Mn4CrO8 (C2/m)
functional: r2SCAN+U
magnetic moment per atom: 0.00 Bohr magnetons per atom

Sr4YBi2AlO12 (P-1)
functional: hybrid DFT (HSE06)
calculated minimum direct band gap: 3.10 eV
calculated E_g (with SOC): 3.04 eV

ZnBeTe2 (P-4m2, No. 115)
functional: r2SCAN+rVV10
density ρ: 5.43 g/cc
signed distance to the hull of all other phases (positive above): 18 meV per atom
cohesion energy: 3.12 eV atom⁻¹

monoclinic gadolinia (C2/m, No. 12)
functional: r2SCAN+rVV10
remark: the magnetic order is undecided
maximum local magnetic moment: 6.85 μB
μ_0M: 0.00 T
E(lowest non-FM order) − E(FM): -4 meV per magnetic atom

Ag2S (P212121), interstitial H
functional: the study of a defect (r2SCAN, against HSE06's band edges)
ΔH_f of the defect at E_F = E_VBM + E_g/2 in its most favorable growth limit: 0.75 eV

GeSe (germanium selenide) (Pnnm, No. 58), (310) facet
functional: r2SCAN+D4
surface energy per unit area: 0.29 J m⁻²

Nb3Au (P4/nmm, No. 129)
functional: DFT-PBEsol
average volume per atom: 17.4 A^3/atom
experimental value: Nb3Au (Pm-3n): volume = 17.73 Å³/atom (diffraction)

CsScO2 (C2/c, No. 15)
functional: r2SCAN+rVV10
average volume per atom: 23.6 A^3/atom